DFT results

PBEsol gives ZrScP4 (space group P6/mmm) a density of states within about 0.2 eV of the Fermi level of 0.551 states/eV per atom, an elastic constant C11 of 142.4 GPa, an elastic constant C12 of 142.9 GPa, an elastic constant C13 of 63.83 GPa, an elastic constant C33 of 187.2 GPa and an elastic constant C44 of 7.27 GPa.

BLYP gives Sc3HfCd4 (space group P4/mmm) (on the lattice of Sc3HfZn4) a density of states within about 0.2 eV of the Fermi level of 1.128 states/eV per atom.

OFR2 predicts that AlB<sub>2</sub>N<sub>2</sub>As (space group P3m1, no. 156) has a density of states within about 0.2 eV of the Fermi level of 0.023 states/eV per atom.

r2SCAN gives MoAs<sub>2</sub> (space group C2/m, no. 12) (biaxial ε<sub>∥</sub> = -1%, (010) plane) a density of states within about 0.2 eV of the Fermi level of 0.335 states/eV per atom, an energy relative to the unstrained cell of 3.851 meV/atom and a mean in-plane stress, positive in tension of -3.520 GPa.

OFR2 gives TiGe<sub>2</sub> (space group P6<sub>2</sub>22, no. 180) a density of states within about 0.2 eV of the Fermi level of 0.458 states/eV per atom.

SG4 gives YAu5Al2 (space group I4/mmm) a density of states within about 0.2 eV of the Fermi level of 0.401 states/eV per atom.

PBEsol gives NiSiP2 (space group P-4m2) (+0.5% biaxial strain in the (001) plane) a density of states within about 0.2 eV of the Fermi level of 0.407 states/eV per atom, a mean Fermi velocity of 5.176 10⁵ m/s, an energy relative to the unstrained cell of 0.353 meV/atom and a mean in-plane stress, positive in tension of 0.519 GPa.

r2SCAN gives V<sub>3</sub>Al (space group Pm-3n, no. 223) (biaxial ε<sub>∥</sub> = +1.5%, (001) plane) a density of states within about 0.2 eV of the Fermi level of 1.516 states/eV per atom and a mean in-plane stress, positive in tension of 0.989 GPa.

optB88-vdW predicts that Cd3SnO (space group Pm-3m) (on the lattice of Ca3SnO) has a density of states within about 0.2 eV of the Fermi level of 0.477 states/eV per atom, an elastic constant C11 of 47.21 GPa, an elastic constant C12 of 45.98 GPa and an elastic constant C44 of -6.91 GPa.

As measured, PtCo (P4/mmm) has an ordered moment of 1.7 μB (powder, for Co, neutron diffraction). WC predicts that L11 PtCo has a density of states within about 0.2 eV of the Fermi level of 1.067 states/eV per atom, a mean Fermi velocity of 3.922 10⁵ m/s, a spin polarisation near the Fermi level of -64.50 % and a largest spin moment on one atom of 1.901 μB.

PBEsol gives HfNb<sub>2</sub>P (space group Cmcm, no. 63) (biaxial ε<sub>∥</sub> = +1.5%, (001) plane) a density of states within about 0.2 eV of the Fermi level of 0.436 states/eV per atom, an energy relative to the unstrained cell of 6.781 meV/atom and a mean in-plane stress, positive in tension of 4.505 GPa.

SCAN+rVV10 gives HfTi<sub>4</sub>C<sub>4</sub>P (space group I4/mmm, no. 139) (in the unit cell of HfZr<sub>4</sub>C<sub>4</sub>P) a density of states within about 0.2 eV of the Fermi level of 0.226 states/eV per atom.

PBEsol predicts that Ba<sub>2</sub>FeTaO<sub>6</sub> (space group P4/mmm, no. 123) (remark: not the ground state) has a density of states within about 0.2 eV of the Fermi level of 0.241 states/eV per atom, a spin polarisation near the Fermi level of -49.93 % and a largest spin moment on one atom of 3.323 μB.

PBEsol predicts that SrRhNiBiSb (space group P4/nmm, no. 129) (shear strain of +2.25% between the [100] and [001] directions) has a density of states within about 0.2 eV of the Fermi level of 0.699 states/eV per atom and a shear stress of 0.668 GPa.

r2SCAN gives CoPtO<sub>3</sub> (space group Cmmm, no. 65) a density of states within about 0.2 eV of the Fermi level of 0.292 states/eV per atom, a spin polarisation near the Fermi level of -86.84 % and a largest spin moment on one atom of 2.696 μB.

r2SCAN predicts that In (space group Im-3m) has a density of states within about 0.2 eV of the Fermi level of 0.452 states/eV per atom and a mean Fermi velocity of 15.53 10⁵ m/s.

OFR2 predicts that MoSi4C5 (space group R3m) (+1% biaxial strain in the (0001) plane) has a density of states within about 0.2 eV of the Fermi level of 0.133 states/eV per atom.

revTPSS predicts that Pb<sub>4</sub>HgS<sub>4</sub>Te (space group I4/m, no. 87) has a density of states within about 0.2 eV of the Fermi level of 0.148 states/eV per atom.

r2SCAN predicts that Ta<sub>2</sub>W<sub>3</sub>Nb<sub>2</sub> (space group R-3m, no. 166) has a density of states within about 0.2 eV of the Fermi level of 0.832 states/eV per atom, a shear modulus (Hill average) of 60.22 GPa, a Young's modulus (Hill average) of 166.7 GPa, an elastic constant C11 of 319.1 GPa, an elastic constant C12 of 194.2 GPa and an elastic constant C13 of 210.1 GPa.

LDA predicts that AgTmSe2 (space group R-3m) has a density of states within about 0.2 eV of the Fermi level of 3.946 states/eV per atom, a mean Fermi velocity of 0.571 10⁵ m/s, a spin polarisation near the Fermi level of -85.16 % and a largest spin moment on one atom of 1.454 μB.

LDA predicts that PtLi<sub>7</sub> (space group Fm-3m, no. 225) (biaxial ε<sub>∥</sub> = +3%, (001) plane) (remark: doubtful: the k-mesh, or the interpolation on it, may be too coarse) has a density of states within about 0.2 eV of the Fermi level of 0.356 states/eV per atom.

PBEsol gives ScTa<sub>2</sub>In<sub>3</sub> (space group Cmmm, no. 65) a density of states within about 0.2 eV of the Fermi level of 0.579 states/eV per atom.

r2SCAN gives TaCrW<sub>2</sub>C<sub>3</sub> (space group R3m, no. 160) a density of states within about 0.2 eV of the Fermi level of 0.523 states/eV per atom.

rSCAN predicts that Ta<sub>2</sub>MoOs (space group Fm-3m, no. 225) has a density of states within about 0.2 eV of the Fermi level of 0.236 states/eV per atom and a mean Fermi velocity of 5.264 10⁵ m/s.